Simulation summary

In experiments on GeO2 (P42/mnm), the volume is 9.21 Å³/atom (diffraction).
Q: What does PET-OMAD-S+D3(BJ) (machine-learned potential) give for argutite (germanium(IV) oxide)?
A: The cell volume per atom is 9 Å3/atom.

Task: estimate the r2SCAN meta-GGA result for TiPdS2 (space group R-3m).
Answer: E_f -1.1 eV atom⁻¹

Task: estimate the GGA-PBEsol result for ordered CsAcSe1.5S0.5 (space group Pm).
Answer: polycrystalline transverse sound velocity 1.776 km s⁻¹ and Debye temperature ΘD from the average sound velocity 177.5 K

Q: What does rVV10 give for Bi6S2Se2Te5 (space group C2/m)?
A: The lowest optical phonon frequency at Γ (imaginary shown as negative) is 34.09 cm^-1.

Task: estimate the r2SCAN meta-GGA result for YCo2Ni2Sn (space group Cmmm).
Answer: crystallographic density Dx 7.882 g/cm3, mean NN distance 2.539 Å, lattice constant a 4.955 Å, b-axis lattice constant 9.160 Å, unit cell dimension c 4.112 Å and mean nearest-neighbour (NN) distance of nickel for a coordination number of 8 2.498 Å

Task: estimate the r2SCAN meta-GGA result for barium metaantimonate (space group Pbam).
Answer: electron band mass 0.29 mₑ

Task: estimate the MACE-MPA-0 (machine-learned potential) result for LiBSe2 (space group I-42d) (remark: without LO-TO splitting).
Answer: highest optical phonon frequency at Γ 572 cm^-1

Q: What does r2SCAN+D3(BJ)+SOC give for ScZr2MgN (space group P4/mmm)?
A: The density of states N(E) averaged over approximately EF ± 0.2 eV is 0.436 states/eV per atom.

Q: What does HSE06+D3(BJ) give for Mo2S3Se (space group Pm)?
A: The cell volume per atom is 17 Å3/atom.

Task: estimate the r2SCAN+D3(BJ) result for Sc2Al2GeO8 (space group C2/m) (remark: doubtful: it includes the strain energy of another functional's geometry).
Answer: E_f -3.1 eV atom⁻¹

Q: What does r2SCAN meta-GGA give for ordered YAl0.5Ga0.5O3 (space group P21/c)?
A: The hole effective mass mh* harmonically averaged over directions is 1.232 mₑ, the maximum phonon frequency at Γ (simulation cell) is 706.2 cm^-1 and the ΔH_mix relative to YGaO3 (Pnma) and YAlO3 (Pnma) is 3.808 meV atom⁻¹.

Task: estimate the PET-OMAD-S (machine-learned potential) result for SrPbSSe (space group R3m).
Answer: cell volume per atom 28 Å3/atom

Task: estimate the HSE06 hybrid DFT result for BaSrSe2O6 (space group R-3).
Answer: cell volume per atom 18 Å3/atom

Task: estimate the r2SCAN meta-GGA result for CoCuPd8 (space group Cmmm) (at 9 gigapascals).
Answer: total magnetic moment per atom 0.5 Bohr magnetons per atom

Q: What does N12 give for magnesium germanium nitride (space group R-3m) ((10-10) plane strained biaxially by +3%)?
A: The cell volume per atom is 10 Å3/atom.

Q: What does PET-MAD-S 1.6 (machine-learned potential) give for Cd3Zn4S6Se (space group R3m)?
A: The E_f is -0.9 eV atom⁻¹.